First-principles data

Crystal & Symmetry & Case & Functional & Remark & Result & experiment \\
\hline
TiNbGe2Si2 & C2 & - & DFT (LDA) & doubtful: it includes the strain energy of another functional's geometry & formation energy per atom -0.54 eV atom⁻¹ & - \\
SnPtS4 & P-3m1, #164 & ε_biax = +2.25% in the (0001) plane & DFT (LDA) & - & calculated energy gap 0.17 eV & - \\
ZrO2 (zirconium dioxide) & P42/nmc, #137 & ε_biax = +1.2% in the (001) plane & GLLB-SC & - & calculated direct band gap 7.001 eV & ZrO2 (tetragonal, P42/nmc): smallest direct gap = 5.87 eV (film, nanostructure, 5 nm layers in Al2O3 nanolaminate, Al2O3 absorption subtracted, optical transmission and reflection) \\
Ag2CuSn & P3m1, #156 & - & PET-OMat-S (machine-learned potential) & - & cell volume per atom 18.6 Å³ per atom & - \\
WZ indium(III) arsenide & - & ε_biax = -2% in the (0001) plane & DFT-PBEsol & without LO-TO splitting & highest optical phonon frequency at Γ 220 cm^-1 & InAs (P63mc): highest zone-centre phonon = 217.2 cm⁻¹ (nanostructure, 78 K, Raman scattering) \\
ordered Ti0.5Zr0.5Se2 & Imma, #74 & - & DFT-PBEsol & - & cell volume per atom 23.0 Å³ per atom & Ti0.5Zr0.5Se2 (P2/m): volume = 23.13 Å³/atom (diffraction) \\
VCo6Ge3Si3 & P6mm, #183 & - & PET-OMat-S (machine-learned potential) & - & formation energy per atom -0.32 eV atom⁻¹ & - \\
Na5PF2 & P4/mmm, #123 & pressure: 9 GPa & r²SCAN+D3(BJ) & - & cell length a 4.263 Å; lattice constant c 6.712 Å; D_calc 2.504 g cm⁻³; mean nearest-neighbour distance 2.229 Å; shortest Na–X distance (X in the first shell) 2.137 Å; longest Na–X distance (X = first-shell neighbor) 2.159 Å & - \\
W3TlO9 & P6mm & -2.4% biaxial strain in the (10-10) plane & DFT-PBEsol & - & N(E) within ~0.4 eV of E_F 0.140 states/eV per atom & - \\
ZrTa5C6 & C2/m & - & DFT-PBE & - & formation energy per atom -0.71 eV atom⁻¹ & - \\
Ga7NSb6 & R3m, #160 & - & DFT-r2SCAN & - & formation energy per atom -0.05 eV atom⁻¹ & - \\
h-boron nitride & P63/mmc, #194 & - & DFT-r2SCAN & doubtful & harmonic average of the effective mass of holes over crystal directions 0.983 m₀ & - \\
NaFeO2 & C2/m & -1% uniaxial strain along [001] & PET-OMat-S (machine-learned potential) & - & cell volume per atom 10.9 Å³ per atom & unstrained NaFeO2 (Pna21): volume = 13.60 Å³/atom (diffraction) \\
open-framework silicon (Si24) & - & - & DFT-PBE & - & G_H 47.63 GPa; Hill Young's modulus E_H 118.6 GPa; energy relative to the diamond cubic phase 90.78 meV atom⁻¹; ν_VRH 0.245; empirically estimated Vickers hardness 7.192 GPa & Si (Fd-3m): shear modulus = 64 GPa (300 K); Si (cubic, Fd-3m): Knoop hardness = 1150 kgf/mm², or 11.28 GPa (298 K); Si (diamond cubic, Fd-3m): Poisson's ratio = 0.28 (300 K, (100) orientation); Si (phase not stated): Young's modulus = 160 GPa (polycrystal, microscale structure) \\
brannerite-type ZnV2O6 & C2/m & -1.6% biaxial strain in the (001) plane & DFT-PBEsol & - & calculated energy gap 2.29 eV & unstrained ZnV2O6 (C2/m): band gap = 2.09 eV (powder, diffuse reflectance) \\
ordered TiNiGe0.5Si1.5 & Pm, #6 & ε_biax = +2% in the (001) plane & DFT-r2SCAN & - & N(E) within ~0.2 eV of E_F 0.602 states/eV per atom & - \\
BiPb2TaO6 & Amm2, #38 & - & r²SCAN+rVV10 & doubtful: it relaxed to a cell whose proportions differ from the given one's by over 8% & cell volume per atom 16.4 Å³ per atom & - \\
Sn2CdIn & Fm-3m, #225 & - & DFT-PBE & - & N(E) within ~0.2 eV of E_F 0.554 states/eV per atom & - \\
CdMnTe2 & I-42d, #122 & - & DFT-PBE & not the ground state & D_calc 5.210 g cm⁻³; mean nearest-neighbour distance 2.767 Å; cell length a 6.454 Å; lattice constant c 12.93 Å; shortest interatomic distance involving Cd 2.859 Å & - \\
B2 ZrRu & - & pressure: 10 GPa & MS2 & - & cell volume per atom 16.3 Å³ per atom & ZrRu (Pm-3m) at ambient pressure: volume = 17.16 Å³/atom (diffraction) \\
ThCr2Si2-type LaPd2As2 & - & ε_biax = +1.5% in the (001) plane & PET-MAD-S 1.6 (machine-learned potential) & - & strain energy E_s 3.967 meV atom⁻¹; average of the two in-plane principal stresses (tension taken as positive) 2.111 GPa & - \\
Ru3Co & Pmm2, #25 & in the Ru3Rh lattice & DFT-r2SCAN & - & N(E) within ~0.2 eV of E_F 1.044 states/eV per atom; mean magnitude of the group velocity on the Fermi surface 3.630 10⁵ m/s; degree of spin polarisation around E_F -0.81 %; maximum spin magnetic moment on a single atom 1.674 Bohr magnetons & - \\
C54 TiSi2 & Fddd & +1.5% biaxial strain in the (001) plane, other dimensions held & DFT-r2SCAN & - & N(E) within ~0.2 eV of E_F 0.345 states/eV per atom & - \\
ordered Cd0.5Zn0.5Te & P3m1, #156 & ε_biax = +3% in the (0001) plane & DFT-r2SCAN & - & min. optical phonon freq. at Γ (imag. as negative) 36.61 cm^-1 & - \\